Simulation summary

compound, symmetry, system, lab value, functional, remark, calculated band gap [eV]
Au3CuGa2, Pmmn, "(001) surface, 10.8 Å film", -, AM05, -, 0.00
monoclinic AgCNS, -, -, "AgCNS (C2/c): band gap = 3.4 eV (powder, nanostructure, diffuse reflectance)", DFT (PBEsol), -, 2.19
Ir2Ni5Ga, No. 69, "(110)-oriented surface, 10.4 Å slab", -, HSE06 hybrid DFT, -, 0.00
SbVS4, No. 12, "2D sheet, layer number N = 1", -, HSE06+D3(BJ), doubtful, 0.34
D019 Fe3Ga, -, "(10-10)-oriented surface, 8.8 Å slab", -, HSEsol, -, 0.00
NiPS, No. 14, -, -, HSE06 hybrid DFT, -, 0.00
Cd2Be4Se5S, P1, -, -, PBEsol+D3, -, 2.32
HfZrNbS6, No. 149, -, -, HSE06+D3(BJ), -, 0.00
TaNbIn, I4mm, -, -, HSE06 hybrid DFT, -, 0.00
ScTi2Zn6, P6/mmm, "(10-10) surface, 12.7 Å film", -, r2SCAN meta-GGA, -, 0.00
WSTe, F-43m, "(110) surface, 9.0 Å film", -, r2SCAN meta-GGA, -, 0.00
MoSi2, -, "(101) film, about 12 Å thick", -, HSE06 hybrid DFT, -, 0.00
Hf2TiSe4Te2, No. 12, "2D sheet, layer number N = 1", -, optB86b-vdW, -, 0.00
Ca2RhAgN, No. 123, -, -, HSE06 hybrid DFT, -, 0.00
Ga2AlB2As5, No. 8, "(010)-oriented surface, 7.4 Å slab", -, DFT-LDA, -, 0.85
La2PdAl2, No. 12, "(001)-oriented surface, 9.2 Å slab", -, DFT (PBEsol), -, 0.00
Ca4Cd3Ag, No. 229, -, -, MS-B86bl, -, 0.00
Mg4Pt2GaGe, -, "slab cut parallel to the (11-20) plane, thickness t ≈ 11 Å (ordered-cell indices), Hg substitution at the outermost Mg sites", -, HISS, -, 0.00
ordered W0.5Mo0.5Ge, No. 187, "(11-20)-oriented surface, 7.9 Å slab", -, r2SCAN meta-GGA, -, 0.00
UBi2, No. 129, "(100)-oriented surface, 8.8 Å slab", "bulk UBi2 (P4/nmm): band gap = 0 eV (a metal, no gap)", DFT (PBEsol), not the ground state, 0.00
Ti4CuZn, No. 123, "(110)-oriented surface, 4.1 Å slab", -, optPBE-vdW, -, 0.00
LaNiGe, P63/mmc, "(11-20) surface, 8.2 Å film", -, HSE06 hybrid DFT, -, 0.00
Mn2SnS6, No. 12, "2D sheet, 2 monolayers", -, HISS, -, 0.88
InAl2Sb3, No. 5, -, -, DFT (PBEsol), -, 0.82
IrIn2, -, "slab cut parallel to the (110) plane, thickness ~9 Å, Zn replacing the outermost In atoms", -, HSE06 hybrid DFT, -, 0.00
TaWC2, P-6m2, "(11-20) surface, 4.4 Å film", -, HSEsol, -, 0.00
Pd8Cu, -, "slab cut parallel to the (110) plane, ~12 Å thick ({100} of the parent cubic lattice), outermost Pd replaced by Ni", -, mBEEF, -, 0.00
AuCu2In4, No. 12, "(100)-oriented surface, 7.1 Å slab", -, DFT (PBEsol), -, 0.00
AgGaOS, No. 14, -, -, sX-LDA, -, 1.48
TlPO3, No. 14, -, -, r2SCAN meta-GGA, -, 4.29
TaRhAl2, No. 123, "(110)-oriented surface, 8.3 Å slab", -, HSE06 hybrid DFT, -, 0.00
Au4In3SbO8, No. 166, -, -, HSE06 hybrid DFT, -, 2.30